{"compound": "BaW2O6", "space_group": "C2/m", "system": "at 300 K", "method": "r2SCAN+U", "frequency at 50% cumulative lattice thermal conductivity for 100 nm grains [cm⁻¹]": 59, "frequency at 90% cumulative lattice thermal conductivity for 100 nm grains [cm⁻¹]": 265}
{"compound": "tetragonal SrNp2F12", "space_group": "I4/mcm", "method": "r2SCAN", "phonon free energy F_ph(50 K) [meV/atom]": 45, "phonon free energy F_ph(100 K) [meV/atom]": 41, "phonon free energy F_ph(200 K) [meV/atom]": 25, "phonon free energy F_ph(298 K) [meV/atom]": 0.0, "phonon free energy F_ph(600 K) [meV/atom]": -117, "phonon free energy F_ph(1000 K) [meV/atom]": -331}
{"compound": "hexagonal Y3MnGaS7", "space_group": "P63", "method": "r2SCAN", "specific heat c_v at 298 K [J g⁻¹ K⁻¹]": 0.444}
{"compound": "L12 PdCu3", "space_group": "Pm-3m", "method": "r2SCAN", "volume per atom [Å³ per atom]": 12.4, "measured": "volume 12.56 Å³/atom (diffraction)"}